Calculated properties

Compound, Space group, Case, Method, Calculated E_g [eV], observed
HfS4Sn, -, 2D form, DFT-PBE, 0.37, -
trigonal Cd4S3Se3Zn2, P3m1, +4.5% [11-20]/[0001] shear strain, HSE06@PBE, 1.60, -
W3TeO12, Pmmm, -, PBE0@PBE, 3.40, -
monoclinic Ni3PdPt4Si8, Pm, -, DFT-PBE, 0.00, -
tetragonal BaO6SrTi2, P4/mmm, -, PBEsol0, 3.80, "Ba0.5Sr0.5TiO3 (alloy, Pm-3m): optical gap 3.05 eV (film, spin-coated at 5500 rpm on Si(100), annealed 850 C, reflectance Tauc plot)"
trigonal LaO3Y, P3m1, "ε = +2.4% along [1-100], all other strain components zero", DFT (LDA), 3.88, -
monoclinic Al2InN6Sc3, Cm, ε_biax = +1.5% in the (001) plane, DFT (LDA), 1.07, -
orthorhombic SSn, Pnma, under uniaxial strain of -1% in the [001] direction, DFT-PBEsol, 0.54, "unstrained SSn (Pnma): band gap 1.01 eV (powder, diffuse reflectance spectroscopy)"
orthorhombic InN4Sc3, Pmmm, +3% [100]/[010] shear strain, PBEsol0, 2.39, -
rock salt SeSr, -, -, DFT-PBE, 2.25, "band gap 3.81 eV (single crystal, optical spectra)"
Cd3SSeTe, P3m1, -, PW91, 0.00, -
MoP, P-6m2, +2.4% biaxial strain in the (0001) plane, DFT-PBEsol, 0.00, "unstrained MoP (P-6m2): band gap 0 eV (a metal, no gap)"
hexagonal diamond Si, P63/mmc, -, mBJ, 1.12, "band gap 1.2 eV (4-layer polytype, optical transmission)"
zinc blende BSb, -, -, GW (G₀W₀@PBE), 1.13, -
monoclinic Ge2SSe5Sn6Te2, Pm, -, DFT-r2SCAN, 0.96, -
cubic CaF2, Fm-3m, ε_biax = -2.4% in the (001) plane, DFT-PBE, 7.50, unstrained CaF2 (Fm-3m): band gap 11.6 eV
orthorhombic BrClNa2, Amm2, -, AM05, 3.69, -
HfWN2, P-6m2, +1.5% uniaxial strain along [1-100], DFT-PBEsol, 0.00, -
spinel CdO4Rh2, -, -, HSE06@PBE, 2.46, -
wurtzite MgO, P63mc, at p = 1.5 GPa, GW (G₀W₀@PBE), 5.74, MgO (Fm-3m) at ambient pressure: band gap 7.83 eV
BaLuO2I, Cmcm, on the lattice of BaBiO2I, DFT-PBEsol, 2.66, -
cubic SrF2, Fm-3m, -, GW (G₀W₀@PBE), 9.95, -
tetragonal CoNiSi4, P4/mmm, ε_biax = -1% in the (001) plane, DFT-PBE, 0.00, -
monoclinic Mo4Se7Te, Pm, ε_biax = +4.5% in the (001) plane, HSEsol, 0.64, -